DFT results

beta-tridymite SiO2 [P63/mmc] | DFT-PBEsol | V/N: 17.1 Å³ per atom; vs measured: volume = 15.23 Å³/atom (diffraction)
W₂MoO₉ [Cmmm, No. 65], +1.12% shear strain between [001] and [100] | DFT-PBEsol (remark: doubtful: the gap is so narrow that the bands may be inverted) | CBM effective mass: 0.22 m₀
ordered NiGe₀.₅Si₀.₅ [Pmc2₁, No. 26], -1.2% uniaxial strain along [100] | RPBE (remark: doubtful: it includes the strain energy of another functional's geometry) | strain energy: 1.622 meV atom⁻¹
K₂Na₂OI₂ [I4/mmm, No. 139] | DFT-r2SCAN (remark: doubtful) | directionally averaged hole effective mass (harmonic mean): 1.684 m₀
ordered Si₁.₅Ge₀.₅C [I4̄m2, No. 119] | PET-MAD-S 1.6 (machine-learned potential) | G_VRH: 98.10 GPa | Young's modulus (Voigt–Reuss–Hill average): 240.4 GPa | elastic stiffness c11: 235.3 GPa | elastic stiffness c12: 68.83 GPa | elastic stiffness c13: 107.2 GPa | elastic stiffness c33: 298.3 GPa
chromium triiodide (CrI₃), atomically thin sheet, +3% biaxial strain in its plane | WC | electron affinity χ: 4.45 eV
GeSi3 [P2/m] | Tersoff (force field) (remark: without LO-TO splitting) | highest Γ-point phonon frequency: 529 cm^-1; vs measured: Si0.75Ge0.25 (diamond-type random alloy, Fd-3m): highest zone-centre phonon = 502 cm⁻¹ (film, 300 K, Raman scattering)
Pb2HfSnO6 [I4/m] | MACE-MPA-0 (machine-learned potential) | V/N: 14.1 Å³ per atom
Ti2GeSi3 [C2], -4.5% biaxial strain in the (001) plane | DFT-PBEsol | near-Fermi-level density of states (DOS, window half-width ≈ 0.2 eV): 0.376 states/eV per atom | strain energy: 71.40 meV atom⁻¹ | direction-averaged in-plane stress σip (positive for tension): -19.26 GPa
SnSi2Ge3 [P3m1], +2.4% uniaxial strain along [1-100], other dimensions held | SCAN | near-Fermi-level density of states (DOS, window half-width ≈ 0.2 eV): 0.024 states/eV per atom
FeCoGe₂ [P2₁, No. 4], on the lattice of FeCoSi2 | DFT-PBEsol | max. atomic spin moment ms: 0.714 μB
hexagonal tungsten carbide, +1% biaxial strain in the (0001) plane | DFT-PBE | near-Fermi-level density of states (DOS, window half-width ≈ 0.2 eV): 0.154 states/eV per atom | average Fermi velocity: 5.033 10⁵ m/s | strain energy: 5.542 meV atom⁻¹ | direction-averaged in-plane stress σip (positive for tension): 8.303 GPa
Y₂Sc₂InN₅ [Cm, No. 8] | revPBE (remark: doubtful: it includes the strain energy of another functional's geometry) | heat of formation: -1.43 eV atom⁻¹
ScInGa₂O₆ [P3m1, No. 156], at 4 GPa | HSEsol | calculated Eg: 3.72 eV
antifluorite lithium sulfide [Fm3̄m, No. 225], +1% biaxial strain in the (001) plane | MS2 | strain energy: 0.697 meV atom⁻¹ | direction-averaged in-plane stress σip (positive for tension): 1.001 GPa
Cs₅RbBr₆ [P2/m, No. 10], -2.4% uniaxial strain along [100] | DFT-PBE | strain energy: 1.400 meV atom⁻¹ | uniaxial stress σ (positive in tension): -0.438 GPa
TaMo₆ [Fmmm, No. 69], +1% uniaxial strain along [010] | DFT-PBE | V/N: 16.2 Å³ per atom
CsCl-type CuZr, +1.5% biaxial strain in the (111) plane | PET-OMat-S (machine-learned potential) | strain energy: 4.154 meV atom⁻¹ | direction-averaged in-plane stress σip (positive for tension): 2.562 GPa
germanium monosulfide (GeS) [R3m, No. 160], -4.5% biaxial strain in the (0001) plane | DFT-PBEsol | V/N: 18.5 Å³ per atom; vs measured: unstrained GeS (Pnma): volume = 20.48 Å³/atom (diffraction)
Mg₃ZnS₃Se [Pmm2, No. 25], -3% biaxial strain in the (001) plane, other dimensions held | DFT-PBEsol | εs: 7.0
face-centered cubic cobalt | rSCAN | near-Fermi-level density of states (DOS, window half-width ≈ 0.2 eV): 0.708 states/eV per atom | average Fermi velocity: 5.178 10⁵ m/s | degree of spin polarisation around EF: -63.86 % | max. atomic spin moment ms: 1.933 μB; vs measured: Co (cubic close-packed (fcc), nanocrystalline, Fm-3m): ordered moment = 1.8 μB (film, 21.6 nm, for Co, 300 K, SQUID magnetometry)
iron selenide (FeSe), atomically thin sheet | DFT (LDA) (remark: doubtful) | lowest zone-center optical phonon frequency (negative if imaginary): 149.4 cm^-1
cubic barium stannate, +1.5% uniaxial strain along [110] | PET-OMat-S (machine-learned potential) | V/N: 14.8 Å³ per atom; vs measured: unstrained BaSnO3 (Pm-3m): volume = 13.87 Å³/atom (diffraction)
ordered CdS₀.₆Se₀.₄ [R3m, No. 160] | DFT-r2SCAN | V/N: 26.7 Å³ per atom
PtCuAl₃ [P3̄m1, No. 164] | EAM (force field) (remark: doubtful: it relaxed to a cell whose proportions differ from the given one's by over 8%) | compression modulus: 89 GPa
HgZnTe2 [P3m1] | DFT-PBEsol | lowest zone-center optical phonon frequency (negative if imaginary): 20.79 cm^-1
zinc orthostannate (Zn₂SnO₄) [Pbam, No. 55], +0.5% biaxial strain in the (001) plane | DFT-r2SCAN | unit cell dimension a: 5.224 Å | lattice parameter b: 9.639 Å | c lattice constant: 3.245 Å | ρ: 6.370 g cm⁻³ | mean NN distance: 1.960 Å | shortest O–X distance (X in the first shell): 1.935 Å; vs measured: unstrained Zn2SnO4 (spinel, Fd-3m): density = 6.393 g/cm³ (X-ray density)
Hg8STe7 [Pmmm] | DFT-PBEsol | ρ: 9.961 g cm⁻³ | mean NN distance: 2.909 Å | unit cell dimension a: 4.194 Å | lattice parameter b: 8.405 Å | c lattice constant: 11.96 Å | average distance from the Hg site to its 6 nearest neighbors: 2.977 Å
Ta₄SnSe₁₀ [R3m, No. 160], +1.2% biaxial strain in the (0001) plane | PBE+D3(BJ) | V/N: 22.3 Å³ per atom
Ga₃As₂Sb [P2/m, No. 10] | DFT-PBEsol | V/N: 20.2 Å³ per atom
TaNBr [Cmmm, No. 65], at 6 GPa | DFT-PBEsol | near-Fermi-level density of states (DOS, window half-width ≈ 0.2 eV): 0.414 states/eV per atom
wurtzite indium arsenide [P6₃mc, No. 186] | GFN1-xTB (tight binding) | V/N: 28.1 Å³ per atom; vs measured: InAs (F-43m): volume = 27.79 Å³/atom (diffraction)